formula  symmetry  method  result  experiment
Al  Fm-3m  optB88-vdW  arithmetic mean of the Voigt and Reuss shear moduli 15.58 GPa; aggregate Young's modulus Y (VRH) 43.35 GPa; elastic constant C11 76.25 GPa; elastic constant C12 61.23 GPa; elastic constant C44 25.30 GPa; Poisson's ratio (Hill) 0.391  shear modulus = 27 GPa (99.5% pure), Young's modulus = 70.3 GPa (isotropic), C11 = 106.75 GPa (single crystal, 298 K), C12 = 60.7 GPa (fcc, single crystal), C44 = 28 GPa (fcc, single crystal, 300 K, literature measurements), Poisson's ratio = 0.34 (face-centered cubic)
CaHfNP  R3m  PET-OMat-S (machine-learned potential)  arithmetic mean of the Voigt and Reuss shear moduli 67.22 GPa; aggregate Young's modulus Y (VRH) 168.2 GPa; elastic constant C11 185.0 GPa; elastic constant C12 72.66 GPa; elastic constant C13 71.32 GPa; elastic constant C33 212.8 GPa  -
CuInAl  Amm2  PET-OMAD-S (machine-learned potential)  arithmetic mean of the Voigt and Reuss shear moduli 25.95 GPa; aggregate Young's modulus Y (VRH) 70.63 GPa  -
In2GaAl2As5  R3m, no. 160  PET-OMAD-S+D3(BJ) (machine-learned potential)  arithmetic mean of the Voigt and Reuss shear moduli 29.89 GPa; aggregate Young's modulus Y (VRH) 77.72 GPa; Poisson's ratio (Hill) 0.300; empirically predicted hardness HV 4.514 GPa; polycrystalline longitudinal sound velocity 4.576 km s⁻¹; polycrystalline transverse sound velocity 2.446 km s⁻¹  -
Ge2AsP  Cm, no. 8  PET-OMAD-S+D3(BJ) (machine-learned potential)  arithmetic mean of the Voigt and Reuss shear moduli 34.65 GPa; aggregate Young's modulus Y (VRH) 84.95 GPa; Poisson's ratio (Hill) 0.226  -
Sc2AlN3  Immm, no. 71  PET-OMat-S (machine-learned potential)  arithmetic mean of the Voigt and Reuss shear moduli 146.5 GPa; aggregate Young's modulus Y (VRH) 356.3 GPa; Poisson's ratio (Hill) 0.216; polycrystalline longitudinal sound velocity 9.877 km s⁻¹; polycrystalline transverse sound velocity 5.942 km s⁻¹; elastic Debye temperature θD 890.6 K  -
CoNiGeSi  Pmn21, no. 31  PET-OMat-S (machine-learned potential)  arithmetic mean of the Voigt and Reuss shear moduli 66.44 GPa; aggregate Young's modulus Y (VRH) 175.2 GPa  -
MgZnSn2O6  R3  LDA  arithmetic mean of the Voigt and Reuss shear moduli 72.46 GPa; aggregate Young's modulus Y (VRH) 190.5 GPa; Γ-point frequency of the computational cell's topmost phonon branch 648.8 1/cm; formation energy referenced to the R32 phases of ZnSnO3 and MgSnO3 -2.451 meV/atom; Poisson's ratio (Hill) 0.314; polycrystalline longitudinal sound velocity 6.531 km s⁻¹  -
CoAl5  P2/m, no. 10  PET-OMat-S (machine-learned potential)  arithmetic mean of the Voigt and Reuss shear moduli 43.89 GPa; aggregate Young's modulus Y (VRH) 114.8 GPa; Poisson's ratio (Hill) 0.308; polycrystalline longitudinal sound velocity 6.580 km s⁻¹; polycrystalline transverse sound velocity 3.466 km s⁻¹; elastic Debye temperature θD 471.2 K  -
Ti2GeSiO8  C2, no. 5  MACE-MPA-0 (machine-learned potential)  arithmetic mean of the Voigt and Reuss shear moduli 10.17 GPa; aggregate Young's modulus Y (VRH) 25.50 GPa; Γ-point frequency of the computational cell's topmost phonon branch 1008 1/cm; Poisson's ratio (Hill) 0.253; polycrystalline longitudinal sound velocity 3.708 km s⁻¹; polycrystalline transverse sound velocity 2.131 km s⁻¹  -
TiGeSi2N4O2  P1, no. 1  MACE-MPA-0 (machine-learned potential)  arithmetic mean of the Voigt and Reuss shear moduli 50.76 GPa; aggregate Young's modulus Y (VRH) 125.8 GPa; Γ-point frequency of the computational cell's topmost phonon branch 904.1 1/cm; formation energy referenced to the Cm phases of GeSiN2O and TiSiN2O 35.38 meV/atom; Poisson's ratio (Hill) 0.239; polycrystalline longitudinal sound velocity 6.742 km s⁻¹  -
Cd3HgTe3S  Cm, no. 8  Stillinger-Weber (force field)  arithmetic mean of the Voigt and Reuss shear moduli 21.03 GPa; aggregate Young's modulus Y (VRH) 54.82 GPa; Γ-point frequency of the computational cell's topmost phonon branch 336.0 1/cm; formation energy referenced to the Cm phases of Cd3HgTe4 and Cd3HgS4 29.06 meV/atom; Poisson's ratio (Hill) 0.303; polycrystalline longitudinal sound velocity 3.444 km s⁻¹  -
In2Ga4P2SbAs3  P1, no. 1  PET-OMAD-S (machine-learned potential)  arithmetic mean of the Voigt and Reuss shear moduli 31.73 GPa; aggregate Young's modulus Y (VRH) 81.06 GPa; Γ-point frequency of the computational cell's topmost phonon branch 353.2 1/cm; formation energy referenced to the Imm2 phases of InGa2PAs2 and InGa2PSb2 7.095 meV/atom; Poisson's ratio (Hill) 0.277; empirically predicted hardness HV 4.792 GPa  -
Sn2GeSiO8  P-1  MACE-MPA-0+D3(BJ) (machine-learned potential)  arithmetic mean of the Voigt and Reuss shear moduli 118.8 GPa; aggregate Young's modulus Y (VRH) 300.2 GPa; Γ-point frequency of the computational cell's topmost phonon branch 795.8 1/cm; formation energy referenced to the C2/m phases of Ge3SiO8 and Sn3SiO8 14.66 meV/atom  -
SnPbSi4C5Ge  Cm, no. 8  PET-OMat-S (machine-learned potential)  arithmetic mean of the Voigt and Reuss shear moduli 96.09 GPa; aggregate Young's modulus Y (VRH) 233.7 GPa; Γ-point frequency of the computational cell's topmost phonon branch 812.8 1/cm; formation energy referenced to the Cm phases of Sn2Si4C5Ge and Pb2Si4C5Ge 6.529 meV/atom; Poisson's ratio (Hill) 0.216; polycrystalline longitudinal sound velocity 6.870 km s⁻¹  -
In3Ga3Al2P8  C2, no. 5  GFN1-xTB (tight binding)  arithmetic mean of the Voigt and Reuss shear moduli 33.84 GPa; aggregate Young's modulus Y (VRH) 87.65 GPa; Γ-point frequency of the computational cell's topmost phonon branch 402.6 1/cm  -